First-principles data

hybrid DFT (HSE06) run on cubic Cd3HgO4 (Pm-3m) finished: electronic density of states near the Fermi level (within about 0.2 eV) = 0.073 states/eV per atom
hybrid DFT (HSE06) run on orthorhombic Ga3BP3Sb (Amm2) finished: electron effective mass = 0.31 m_e
PET-OMAD-S (machine-learned potential) run on tetragonal BSi2As (I-42d), under 3 GPa pressure (remark: without LO-TO splitting) finished: highest Γ-point phonon frequency = 781 1/cm
hybrid DFT (HSE06) run on CuAl2-type Ta2Ni, -3% (001) biaxial strain finished: lowest Γ-point phonon frequency excluding acoustic modes (imaginary reported as negative) = 51.88 1/cm
optB88-vdW run on orthorhombic InCuHfSe3 (Cmcm) finished: calculated band gap Eg = 0.6 eV
G0W0+BSE run on hexagonal KBrI2 (P63/mmc) finished: Eb (lowest direct exciton) = 1.802 eV
MS0 run on trigonal Sn2Ge3C (P3m1) (remark: doubtful: it includes the strain energy of another functional's geometry) finished: heat of formation = 0.4 eV atom⁻¹
DFT (r2SCAN) run on tetragonal PtCuIn4 (I422) finished: mean atomic volume = 20 Å³/atom
r2SCAN-L run on tetragonal LaRuRhP2 (I-4m2) finished: mean atomic volume = 18 Å³/atom
DFT (LDA) run on W4CuAl3 (P3m1) finished: electronic density of states near the Fermi level (within about 0.2 eV) = 0.612 states/eV per atom
DFT (PBEsol) run on AuZn3 (Pm-3m) finished: C44 = 25.93 GPa, Poisson's ratio νH in the Hill approximation = 0.400, polycrystalline longitudinal sound velocity = 3.690 km/s, transverse elastic wave velocity in the polycrystal = 1.505 km/s, Debye temperature from elastic wave velocities = 207.6 K
AK13 run on rhombohedral InAl4P3Bi2 (R3m) finished: harmonic average of the effective mass of holes over crystal directions = 0.214 m_e
DFT (LDA) run on SrCaI3Br (C2/m) (remark: doubtful: it includes the strain energy of another functional's geometry) finished: SrCaI4–SrCaBr4 mixing energy (P2/m endmembers as reference) = 2.398 meV atom⁻¹
BEEF-vdW run on tetragonal MnAl (P4/mmm), under 5 GPa pressure finished: mean atomic volume = 12 Å³/atom
HSE06+D3 run on orthorhombic S (C2221) finished: calculated band gap Eg = 2.9 eV; vs measured: S (Fddd): band gap 2.5 eV
DFT (r2SCAN) run on trigonal Cd2Hg2SSe3 (P3m1) (remark: without LO-TO splitting) finished: highest Γ-point phonon frequency = 253 1/cm
HSE06+D3 run on AgNCO (P21/m), +2% biaxial strain in the (001) plane, other dimensions held (remark: without LO-TO splitting) finished: highest Γ-point phonon frequency = 2296 1/cm; vs measured: unstrained AgNCO (P21/m): highest zone-centre phonon 2152 cm⁻¹ (powder, FT-IR absorption)
DFT (r2SCAN) run on rhombohedral Cd4BeTe5 (R3m) finished: lattice constant a = 4.507 Å, cell length c = 55.80 Å, density = 5.564 g/cm³, average nearest-neighbor distance ⟨dNN⟩ = 2.721 Å, shortest Te nearest-neighbour distance = 2.426 Å, distance from Te to its farthest first-shell neighbor = 2.828 Å
r2SCAN+D3(BJ) run on monoclinic SrCaI4 (P2/m), +2% (100) biaxial strain finished: lowest Γ-point phonon frequency excluding acoustic modes (imaginary reported as negative) = 35.71 1/cm
DFT (LDA) run on rhombohedral SiZrCN (R3m), in the unit cell of AlZrCN finished: electronic density of states near the Fermi level (within about 0.2 eV) = 0.344 states/eV per atom, ⟨vF⟩ = 4.966 10⁵ m/s
vdW-DF-cx run on monoclinic CsAg2Cl2I (P21/m) finished: heat of formation = -1.2 eV atom⁻¹
DFT (LDA) run on V4I3Br5 (Cm) (remark: not the ground state) finished: calculated band gap Eg = 0.6 eV
r2SCANh run on Ga3AlSbAs3 (Amm2) finished: calculated band gap Eg = 0.7 eV
DFT (PBEsol) run on tetragonal MgBe2ZnSe4 (P-42m) finished: mean atomic volume = 20 Å³/atom